DFT results

With r2SCAN, we obtain for orthorhombic PbSnTe2 [Pmma] (+1% isotropic strain within the (001) plane) a lattice constant a of 7.970 Å, a lattice constant b of 4.527 Å, a lattice constant c of 7.658 Å, a density of 6.986 g/cm³, a mean distance to the nearest neighbour of 3.239 Å and a shortest distance from Sn to its first shell of neighbours of 3.213 Å. Calculations on monoclinic FeNiO2 [C2/m] (uniaxially strained by +0.5% along [010]) with LDA yield a magnetic moment of 0.00 μB/atom. Calculations on orthorhombic Mg3ZnO4 [Imm2] (uniaxially strained by -1% along [100]) with HSE06@PBE yield a theoretical band gap of 4.13 eV. With PBEsol, we obtain for cubic WO3 a volume of 13.6 Å³/atom. When WO3 (P21/c) is measured, the volume is 13.22 Å³/atom (diffraction). Calculations on rhombohedral Bi [R-3m] (at 4.5 GPa) with PW91 yield a theoretical band gap of 0.00 eV. In experiments on Bi (R-3m) at ambient pressure, the smallest direct gap is 0.01 eV (semimetal, gap at L point, approximate). Calculations on TiNbAlC [P-6m2] (-0.5% biaxial strain in the (0001) plane) with PBEsol yield a strain normal to the (0001) plane of 0.323 %. With SevenNet-0 (machine-learned potential), we obtain for In4AsP3 [P-43m] a volume of 27.0 Å³/atom. With vdW-DF-cx, we obtain for trigonal SnGeS4 [P-3m1] (applied [11-20]–[0001] shear of +1.12%) a theoretical smallest direct gap of 1.015 eV. With optB88-vdW, we obtain for cubic PbTiO3 a shear modulus (Hill average) of 98.04 GPa, a Young's modulus (Hill average) of 249.8 GPa, an elastic constant C11 of 309.0 GPa, an elastic constant C12 of 121.4 GPa and an elastic constant C44 of 101.0 GPa. As measured, it has a C11 of 234 GPa (cubic paraelectric, 783 K) and a C44 of 62 GPa (cubic paraelectric, 783 K). As measured, PbTiO3 (P4mm) has a Young's modulus of 81 GPa (298 K). With r2SCAN, we obtain for Ru4CoPtNi2 [P4/mmm] a density of states within about 0.2 eV of the Fermi level of 1.043 states/eV per atom, a spin polarisation near the Fermi level of 6.98 % and a largest spin moment on one atom of 1.938 μB. Calculations on Zn2STe [R3m] (+1.6% biaxial strain in the (0001) plane, other dimensions held) with Stillinger-Weber (force field) (remark: without LO-TO splitting) yield a highest zone-center phonon of 403 cm-1. Calculations on trigonal Al2PBi [P3m1] with PET-OMat-S (machine-learned potential) yield a shear modulus (Hill average) of 26.96 GPa, a Young's modulus (Hill average) of 68.98 GPa, an elastic constant C11 of 88.16 GPa, an elastic constant C12 of 31.85 GPa, an elastic constant C13 of 30.93 GPa and an elastic constant C33 of 106.4 GPa. Calculations on orthorhombic FeCoNi [Amm2] with EAM (force field) yield a shear modulus (Hill average) of 53.58 GPa, a Young's modulus (Hill average) of 144.0 GPa, a Poisson's ratio (Hill average) of 0.344, a longitudinal speed of sound in a polycrystal of 5.123 km/s, a transverse speed of sound in a polycrystal of 2.498 km/s and an elastic Debye temperature of 373.6 K. When FeCoNi (alloy, Fm-3m) is measured, the Poisson's ratio is 0.34 (isotropic average from single-crystal sound velocities). When FeCoNi (fcc, Fm-3m) is measured, the shear modulus is 62.1 GPa and the Young's modulus is 162.3 GPa (tensile test). Calculations on orthorhombic GeO2 [C2221] (+2% isotropic strain within the (001) plane) with PBEsol yield an energy relative to the unstrained cell of 1.867 meV/atom and a mean in-plane stress, positive in tension of 1.221 GPa. Calculations on PbHgSTe [P3m1] with PBE (remark: without LO-TO splitting) yield a highest zone-center phonon of 171 cm-1. Calculations on 1T-HfS2 [P-3m1] (applied [1-100]–[11-20] shear of +3.38%) with PET-OMAD-S+D3(BJ) (machine-learned potential) yield an energy relative to the unstrained cell of 4.131 meV/atom and a shear stress of 1.944 GPa. With GW (G₀W₀@PBEsol), we obtain for tetragonal ScTaO4 [P-4m2] a theoretical band gap of 4.04 eV. With revTPSS, we obtain for rhombohedral PbCdSSe [R3m] a volume of 24.4 Å³/atom. With PBE, we obtain for monoclinic SnSiN2O [Cc] a volume of 15.3 Å³/atom. Calculations on monoclinic HfNbO4 [P21/c] with PBE yield a theoretical band gap of 0.00 eV. Calculations on a 2D form of Ge4SSeTe2 with HSE06@PBE yield a theoretical smallest direct gap of 1.157 eV. With PBEsol, we obtain for Ba2LaVO6 [I4/m] a formation energy of -2.93 eV/atom. With r2SCAN, we obtain for rhombohedral Sr2NCl [R-3m] a formation energy of -1.70 eV/atom. With rev-vdW-DF2, we obtain for trigonal FeWS3Se [P3m1] a volume of 17.6 Å³/atom. Calculations on TlSe-type TlInTe2 [I4/mcm] (+2% biaxial strain in the (110) plane, other dimensions held) with LDA yield an energy relative to the unstrained cell of 5.266 meV/atom and a mean in-plane stress, positive in tension of 1.419 GPa. With r²SCANh, we obtain for rhombohedral Be3CdS3Se [R3m] (fixed Be3ZnS3Se cell) a theoretical smallest direct gap of 2.486 eV. With PBEsol, we obtain for tetragonal Zr2Al [I4/mcm] (+1% isotropic strain within the (001) plane) a volume of 20.5 Å³/atom. Calculations on tetragonal Sc2O2S [I4/mmm] with r2SCAN yield a theoretical smallest direct gap of 2.786 eV. With r²SCAN+rVV10, we obtain for rhombohedral Mg3Zn2O5 [R-3m] a volume of 9.4 Å³/atom. With PET-OMat-S (machine-learned potential), we obtain for rhombohedral TaNb2VN4 [R3m] an elastic constant C44 of 112.0 GPa, a Poisson's ratio (Hill average) of 0.358, a longitudinal speed of sound in a polycrystal of 6.234 km/s, a transverse speed of sound in a polycrystal of 2.931 km/s and an elastic Debye temperature of 447.7 K. Calculations on trigonal CaCuVF6 [P-31c] with PBE+U yield a lattice constant a of 5.438 Å and a lattice constant c of 9.857 Å. With r2SCAN, we obtain for orthorhombic SrCu2O3 [Cmmm] (pressurized to 1.5 GPa) a lowest optical phonon at the zone centre (negative if imaginary) of 126.1 cm⁻¹.